Computed values

barium thallium vanadium oxide (Ba₂TlVO₆) (R-3, rhombohedral); PET-OMAD-S (machine-learned potential); volume 13.8 Å3/atom
ruthenium nickel silicide (Ru₃NiSi₄) (R3, rhombohedral); SevenNet-0 (machine-learned potential); volume 12.7 Å3/atom
Ba₅ZnCd₅ intermetallic (Amm2, orthorhombic); SevenNet-0 (machine-learned potential); volume 36.6 Å3/atom
TiS2 (C2/m); GFN1-xTB (tight binding); volume 21.0 Å3/atom [measured: TiS2 (P-3m1): volume = 18.96 Å³/atom (diffraction)]
Ti6CoAu (I4/mmm); GGA-PBEsol; volume 15.5 Å3/atom
AlB4P4Sb (Imm2); MACE-MPA-0 (machine-learned potential); volume 14.5 Å3/atom
Fe₂CoPt₈ intermetallic (C2/m, monoclinic); GGA-PBEsol; volume 14.1 Å3/atom
BGa₃P₄ (I-42m, tetragonal), at 6 GPa; r²SCAN; volume 16.8 Å3/atom
In₂Bi intermetallic (Fm-3m, cubic); PET-OMat-S (machine-learned potential); volume 35.2 Å3/atom
STe₂Zn₃ (P3m1, trigonal); GGA-PBEsol; volume 25.0 Å3/atom
Ca4Ni4Si3Ge (R3), +3% biaxial strain in the (0001) plane; HISS; volume 19.7 Å3/atom
Fe3Ge (Pm-3m), +1% uniaxial strain along [001]; MACE-MPA-0 (machine-learned potential); volume 12.2 Å3/atom [measured: unstrained Fe3Ge (P63/mmc): volume = 12.21 Å³/atom (diffraction)]